With LDA, we obtain for the (11-20) surface of wurtzite BP (space group P63mc) (9.5 Å film) a computed electronic band gap of 1.10 eV. In experiments on bulk BP (F-43m), the band gap is 2.1 eV.
With HSE06@PBE, we obtain for rhombohedral tetracesium lead hexabromide a computed electronic band gap of 4.80 eV. Measurements on Cs4PbBr6 (R-3c) find an optical gap of 3.9 eV (Pb2+ A-band transition energy).
Calculations on Zn2SO (space group P-4m2) with HSE06 yield a computed electronic band gap of 1.76 eV. In experiments on ZnO0.5S0.5 (alloy), the band gap is 2.6 eV (film).
With HSE06@PBE, we obtain for the (010) surface of Al5PAs3Sb (space group Cm) (4.1 Å film) a computed electronic band gap of 2.62 eV.
Calculations on the (001) surface of B20 PtAl (space group P213) (12.2 Å film) with PBEsol yield a computed electronic band gap of 0.00 eV. As measured, bulk PtAl (cubic chiral B20 (FeSi type), P213) has a band gap of 0 eV (metallic, no gap).
With HSE06@PBE, we obtain for the gallium phosphide (110) surface (film 9.6 angstroms in thickness) a computed electronic band gap of 1.58 eV. Experiment gives bulk GaP (F-43m) a band gap of 2.24 eV (300 K).
With HSE06@PBE, we obtain for the zinc silicon nitride (11-20) surface (space group R-3m) (film 8.5 angstroms in thickness) a computed electronic band gap of 2.60 eV.
With HSE06@PBE, we obtain for the (010) surface of AlBN2 (space group Cm) (4.1 Å film) a computed electronic band gap of 2.59 eV.